Simulation summary

As measured, NaNdS2 (R-3m) has a = 4.089, c = 20.024 Å (powder, diffraction).
Q: What does PBE give for NaNdS2 (space group R-3m)?
A: The unit cell dimension a is 4.130 Å, the length of lattice vector c is 19.89 Å, the mass density is 3.922 g/cc, the mean NN distance is 2.867 Å, the smallest first-neighbour distance of neodymium is 2.828 Å and the longest center-to-vertex distance in the Nd coordination polyhedron is 2.828 Å.

Task: estimate the LDA result for a 2D slab of BiSb₃Te₆.
Answer: unit cell dimension a 4.234 Å, b 7.347 Å, mean NN distance 2.995 Å and height difference Δz between the highest and lowest atoms 7.383 Å

Task: estimate the PBEsol result for InCdGaO₄ (space group No. 160) (at 7.5 GPa).
Answer: unit cell dimension a 3.322 Å, length of lattice vector c 26.77 Å, mass density 7.030 g/cc, mean NN distance 2.007 Å and mean distance between the gallium site and the 5 closest atoms 1.920 Å

Task: estimate the PBE result for Zr3FeAl2C (space group Fd-3m).
Answer: unit cell dimension a 12.15 Å

In the lab, TiOF2 (cubic, Pm-3m) at ambient pressure shows a density of 3.09 g/cm³ (X-ray diffraction).
Task: estimate the LDA result for TiOF₂ (space group No. 123) (at 6 GPa).
Answer: unit cell dimension a 3.802 Å, length of lattice vector c 3.614 Å, mass density 3.238 g/cc, mean NN distance 1.854 Å, smallest first-neighbour distance of oxygen 1.807 Å and longest center-to-vertex distance in the O coordination polyhedron 1.807 Å

Q: What does PBE give for BaPbZrSnO6 (space group F-43m)?
A: The unit cell dimension a is 8.340 Å, the mass density is 7.449 g/cc and the mean NN distance is 2.253 Å.

Q: What does PBEsol give for Hf₂SrBaO₆ (space group No. 65) (-0.75% uniaxial strain along [100])?
A: The unit cell dimension a is 8.148 Å, the b is 8.260 Å, the length of lattice vector c is 4.157 Å, the mass density is 8.048 g/cc, the mean NN distance is 2.201 Å and the smallest first-neighbour distance of barium is 2.757 Å.

Task: estimate the PBE+D3(BJ) result for Bi₅SbTe₆ (space group No. 156).
Answer: unit cell dimension a 4.402 Å, length of lattice vector c 23.86 Å, mass density 8.014 g/cc and mean NN distance 3.088 Å

Experiment gives AlPO4 (P3221) a = 4.948, c = 10.95 Å (trigonal alpha-berlinite (alpha-quartz type), powder XRD) and a density of 2.63 g/cm³ (berlinite (trigonal), from lattice parameters).
Task: estimate the PBEsol result for berlinite (AlPO₄) (space group No. 154).
Answer: unit cell dimension a 4.987 Å, length of lattice vector c 11.03 Å, mass density 2.557 g/cc, mean NN distance 1.570 Å, smallest first-neighbour distance of phosphorus 1.534 Å and longest center-to-vertex distance in the P coordination polyhedron 1.536 Å

Q: What does PBEsol give for CrZrCN (space group R3m) (-1.5% biaxial strain in the (0001) plane) (remark: not the ground state)?
A: The unit cell dimension a is 3.095 Å, the length of lattice vector c is 14.74 Å, the mass density is 6.894 g/cc, the mean NN distance is 2.118 Å, the smallest first-neighbour distance of carbon is 2.056 Å and the longest center-to-vertex distance in the C coordination polyhedron is 2.270 Å.

Task: estimate the PBEsol result for Sn₄GeSi₃ (space group No. 160) (-1% biaxial strain in the (0001) plane).
Answer: unit cell dimension a 4.182 Å, length of lattice vector c 42.52 Å, mass density 4.887 g/cc, mean NN distance 2.548 Å, smallest first-neighbour distance of germanium 2.506 Å and longest center-to-vertex distance in the Ge coordination polyhedron 2.646 Å

Task: estimate the rev-vdW-DF2 result for Bi₂SnSb₂Te₇ (space group No. 156).
Answer: unit cell dimension a 4.394 Å, length of lattice vector c 23.97 Å, mass density 6.933 g/cc, mean NN distance 3.098 Å, smallest first-neighbour distance of bismuth 3.082 Å and longest center-to-vertex distance in the Bi coordination polyhedron 3.271 Å

Task: estimate the PBEsol result for InV₂C (space group No. 194) (+1.5% uniaxial strain along [1-100]).
Answer: unit cell dimension a 3.018 Å, length of lattice vector c 13.39 Å, mass density 7.257 g/cc, mean NN distance 2.235 Å, smallest first-neighbour distance of vanadium 2.018 Å and longest center-to-vertex distance in the V coordination polyhedron 2.034 Å

Q: What does PBEsol give for Ni₂Pt₄Ge₃ (space group No. 38) (-1% uniaxial strain along [001])?
A: The unit cell dimension a is 3.297 Å, the b is 11.73 Å, the length of lattice vector c is 6.652 Å, the mass density is 14.40 g/cc, the mean NN distance is 2.447 Å and the smallest first-neighbour distance of germanium is 2.374 Å.

Q: What does PBE+D3(BJ) give for SnSb2O6 (space group R3)?
A: The unit cell dimension a is 5.635 Å, the length of lattice vector c is 14.74 Å, the mass density is 5.633 g/cc, the mean NN distance is 2.047 Å, the smallest first-neighbour distance of tin is 2.058 Å and the longest center-to-vertex distance in the Sn coordination polyhedron is 2.200 Å.

Q: What does PBEsol give for PtRhRu₂ (space group No. 10) (at 5 GPa)?
A: The unit cell dimension a is 4.627 Å, the b is 2.674 Å, the length of lattice vector c is 4.645 Å, the mass density is 15.31 g/cc, the mean NN distance is 2.672 Å and the mean distance between the platinum site and the 12 closest atoms is 2.677 Å.

Q: What does PBE give for Ge₃Si₃N₈ (space group No. 6) (-1% uniaxial strain along [001])?
A: The unit cell dimension a is 7.877 Å, the b is 3.020 Å, the length of lattice vector c is 7.821 Å, the mass density is 4.245 g/cc, the mean NN distance is 1.777 Å and the smallest first-neighbour distance of nitrogen is 1.738 Å.

Q: What does PBEsol give for Pt₃Ir₅Mo₇W (space group No. 6) (-1% uniaxial strain along [001])?
A: The unit cell dimension a is 6.589 Å, the b is 2.741 Å, the length of lattice vector c is 12.99 Å, the mass density is 17.06 g/cc, the mean NN distance is 2.692 Å and the smallest first-neighbour distance of molybdenum is 2.677 Å.

In experiments on Sn2OF2 (C2/m), a = 9.296, b = 8.076, c = 5.074 Å (diffraction structure determination, on the paper's own axes). In experiments on unstrained Sn2OF2 (C2/m), the density is 5.11 g/cm³ (single crystal, measured density).
Task: estimate the rev-vdW-DF2 result for Sn2OF2 (space group C2/m) (+1% biaxial strain in the (001) plane).
Answer: unit cell dimension a 9.302 Å, b 7.986 Å, length of lattice vector c 5.140 Å, mass density 5.118 g/cc, mean NN distance 2.134 Å and smallest first-neighbour distance of oxygen 2.079 Å

Q: What does PBE give for CoAu2Cu3 (space group P2/m) (-0.5% biaxial strain in the (001) plane)?
A: The unit cell dimension a is 4.589 Å, the b is 2.712 Å, the length of lattice vector c is 6.756 Å, the mass density is 12.86 g/cc, the mean NN distance is 2.606 Å and the smallest first-neighbour distance of copper is 2.574 Å.

Task: estimate the PBE result for Ge₅Si₃ (space group No. 156) (+3% biaxial strain in the (0001) plane).
Answer: unit cell dimension a 4.105 Å, length of lattice vector c 12.96 Å, mass density 3.929 g/cc, mean NN distance 2.460 Å, smallest first-neighbour distance of germanium 2.433 Å and longest center-to-vertex distance in the Ge coordination polyhedron 2.509 Å

Task: estimate the r2SCAN result for Mo₄SrBa₃O₁₆ (space group No. 1).
Answer: unit cell dimension a 5.561 Å, b 7.418 Å, length of lattice vector c 10.81 Å, mass density 4.860 g/cc, mean NN distance 1.925 Å and smallest first-neighbour distance of strontium 2.619 Å

Q: What does r2SCAN give for Ti₅Hf₃Si₈ (space group No. 25) (at 10 GPa)?
A: The unit cell dimension a is 3.667 Å, the b is 7.602 Å, the length of lattice vector c is 8.320 Å, the mass density is 7.156 g/cc, the mean NN distance is 2.628 Å and the smallest first-neighbour distance of hafnium is 2.656 Å.

In the lab, NiAs (P63/mmc) shows a = 3.618, c = 5.034 Å (niccolite, 298 K, X-ray diffraction) and a density of 7.72 g/cm³ (hexagonal).
Q: What does PBEsol give for nickeline (NiAs) (space group P63/mmc)?
A: The unit cell dimension a is 3.601 Å, the length of lattice vector c is 4.951 Å, the mass density is 7.983 g/cc, the mean NN distance is 2.419 Å, the smallest first-neighbour distance of arsenic is 2.419 Å and the longest center-to-vertex distance in the As coordination polyhedron is 2.419 Å.

Task: estimate the PBE result for IrLaBa₂O₆ (space group No. 148) (-1.2% biaxial strain in the (0001) plane).
Answer: unit cell dimension a 6.061 Å, length of lattice vector c 15.08 Å, mass density 7.290 g/cc, mean NN distance 2.186 Å, smallest first-neighbour distance of oxygen 1.982 Å and longest center-to-vertex distance in the O coordination polyhedron 1.982 Å

Q: What does PBE give for Ga₂CO (space group No. 156)?
A: The unit cell dimension a is 3.336 Å, the length of lattice vector c is 5.310 Å, the mass density is 5.432 g/cc and the mean NN distance is 1.990 Å.

Q: What does PBE+D3(BJ) give for AlB₇N₈ (space group No. 44)?
A: The unit cell dimension a is 2.576 Å, the b is 26.62 Å, the length of lattice vector c is 4.530 Å, the mass density is 2.296 g/cc and the mean NN distance is 1.477 Å.

Task: estimate the PBEsol result for Sn3GeO8 (space group P2) (+2% uniaxial strain along [010]).
Answer: unit cell dimension a 4.605 Å, b 5.766 Å, length of lattice vector c 5.126 Å, mass density 6.795 g/cc, mean NN distance 1.969 Å and smallest first-neighbour distance of oxygen 1.893 Å

Task: estimate the PBEsol result for AlGa₄P₄As (space group No. 44).
Answer: unit cell dimension a 3.882 Å, b 3.883 Å, length of lattice vector c 27.41 Å, mass density 4.057 g/cc and mean NN distance 2.370 Å

Experiment gives PbI2 (R-3m) a = 4.557, c = 20.937 Å (diffraction). Experiment gives PbI2 (hexagonal, layered, P-3m1) a density of 6.2 g/cm³.
Q: What does rVV10 give for 6R-PbI₂ (space group No. 166)?
A: The unit cell dimension a is 4.603 Å, the length of lattice vector c is 21.11 Å, the mass density is 5.931 g/cc and the mean NN distance is 3.279 Å.

Experimentally, In2CdSe4 (P-42m) has a density of 5.54 g/cm³ (direct experimental density, not x-ray).
Q: What does PBE give for In₂CdSe₄ (space group No. 121)?
A: The unit cell dimension a is 5.876 Å, the length of lattice vector c is 12.12 Å, the mass density is 5.222 g/cc, the mean NN distance is 2.645 Å and the d_min(In–any atom) is 2.638 Å.

Q: What does PBEsol give for Co₈NbTaTi₂ (space group No. 160)?
A: The unit cell dimension a is 4.662 Å, the length of lattice vector c is 22.83 Å, the mass density is 9.749 g/cc, the mean NN distance is 2.432 Å, the smallest first-neighbour distance of cobalt is 2.309 Å and the longest center-to-vertex distance in the Co coordination polyhedron is 2.811 Å.